Computed values

CrP2O8 (space group C2/c) / r2SCAN / pressure derivative of the band gap: 23.9 meV/GPa / theoretical band-gap deformation potential dE_g/d ln V: -0.73 eV / theoretical volume deformation potential of the minimum direct band gap: -0.02 eV / logarithmic volume derivative of the magnetic moment: 0.16 / incompressibility K: 30.5 GPa
AuSbP2O8 (space group C2/m, no. 12) / r2SCAN / pressure derivative of the band gap: -70.4 meV/GPa / theoretical band-gap deformation potential dE_g/d ln V: 1.68 eV / theoretical volume deformation potential of the minimum direct band gap: 0.02 eV / incompressibility K: 23.9 GPa
SnAgAsS4 (space group Imma, no. 74) / r2SCAN / pressure derivative of the band gap: -12.6 meV/GPa / theoretical band-gap deformation potential dE_g/d ln V: 0.86 eV / theoretical volume deformation potential of the minimum direct band gap: -0.83 eV / incompressibility K: 68.6 GPa
Ba3Te2O9 (space group P63/mmc) / r2SCAN / pressure derivative of the band gap: 40.3 meV/GPa / theoretical band-gap deformation potential dE_g/d ln V: -3.03 eV / theoretical volume deformation potential of the minimum direct band gap: -3.03 eV / incompressibility K: 75.0 GPa
CuDyPbSe3 (space group Pnma, no. 62) / r2SCAN (remark: 4f levels left out) / pressure derivative of the band gap: -8.3 meV/GPa / theoretical band-gap deformation potential dE_g/d ln V: 0.43 eV / theoretical volume deformation potential of the minimum direct band gap: -0.61 eV / incompressibility K: 52.6 GPa
C6H10 (space group P-1, no. 2) / r²SCAN+rVV10 / pressure derivative of the band gap: -65.5 meV/GPa / theoretical band-gap deformation potential dE_g/d ln V: 0.68 eV / theoretical volume deformation potential of the minimum direct band gap: 1.13 eV / incompressibility K: 10.4 GPa
GeO2 (space group Ima2) / r2SCAN / pressure derivative of the band gap: 63.6 meV/GPa / theoretical band-gap deformation potential dE_g/d ln V: -1.33 eV / theoretical volume deformation potential of the minimum direct band gap: -1.67 eV / incompressibility K: 20.9 GPa [observed: GeO2 (P42/mnm): bulk modulus = 247 GPa (powder, diamond-anvil X-ray diffraction)]
InLaTeO6 (space group P-31c, no. 163) / r2SCAN / pressure derivative of the band gap: 43.2 meV/GPa / theoretical band-gap deformation potential dE_g/d ln V: -5.49 eV / theoretical volume deformation potential of the minimum direct band gap: -5.53 eV / incompressibility K: 127 GPa
BiBaTe2F (space group P4/nmm, no. 129) / r²SCAN+rVV10 / pressure derivative of the band gap: -43.2 meV/GPa / theoretical band-gap deformation potential dE_g/d ln V: 1.83 eV / theoretical volume deformation potential of the minimum direct band gap: 1.21 eV / incompressibility K: 42.4 GPa
WSb3P6O24 (space group R3, no. 146) / r²SCAN+U / pressure derivative of the band gap: -35.9 meV/GPa / theoretical band-gap deformation potential dE_g/d ln V: 1.99 eV / theoretical volume deformation potential of the minimum direct band gap: 7.09 eV / incompressibility K: 55.4 GPa
Sr2GaAsTe5 (space group Cmc21) / r²SCAN+rVV10 / pressure derivative of the band gap: 20.4 meV/GPa / theoretical band-gap deformation potential dE_g/d ln V: -0.77 eV / theoretical volume deformation potential of the minimum direct band gap: -0.66 eV / incompressibility K: 37.6 GPa
ordered CdSe0.2S0.8 (space group R3m, no. 160) / r²SCAN+rVV10 / pressure derivative of the band gap: 33.2 meV/GPa / theoretical band-gap deformation potential dE_g/d ln V: -2.03 eV / theoretical volume deformation potential of the minimum direct band gap: -2.03 eV / incompressibility K: 61.0 GPa
Ag3AsS4 (silver thioarsenate) (space group I-42m, no. 121) / r2SCAN / pressure derivative of the band gap: 30.4 meV/GPa / theoretical band-gap deformation potential dE_g/d ln V: -1.74 eV / theoretical volume deformation potential of the minimum direct band gap: -1.10 eV / incompressibility K: 57.2 GPa
C12H12NaO12Yb (space group C222_1, no. 20) / r²SCAN+rVV10 / pressure derivative of the band gap: 50.8 meV/GPa / theoretical band-gap deformation potential dE_g/d ln V: -1.95 eV / theoretical volume deformation potential of the minimum direct band gap: -1.95 eV / incompressibility K: 38.4 GPa
Ta2Si2O12S (space group Cc, no. 9) / r2SCAN / pressure derivative of the band gap: 26.2 meV/GPa / theoretical band-gap deformation potential dE_g/d ln V: -1.63 eV / theoretical volume deformation potential of the minimum direct band gap: -1.59 eV / incompressibility K: 62.1 GPa
ordered Cd0.2Zn0.8Se (space group P3m1, no. 156) / r2SCAN / pressure derivative of the band gap: 33.4 meV/GPa / theoretical band-gap deformation potential dE_g/d ln V: -2.04 eV / theoretical volume deformation potential of the minimum direct band gap: -2.04 eV / incompressibility K: 60.9 GPa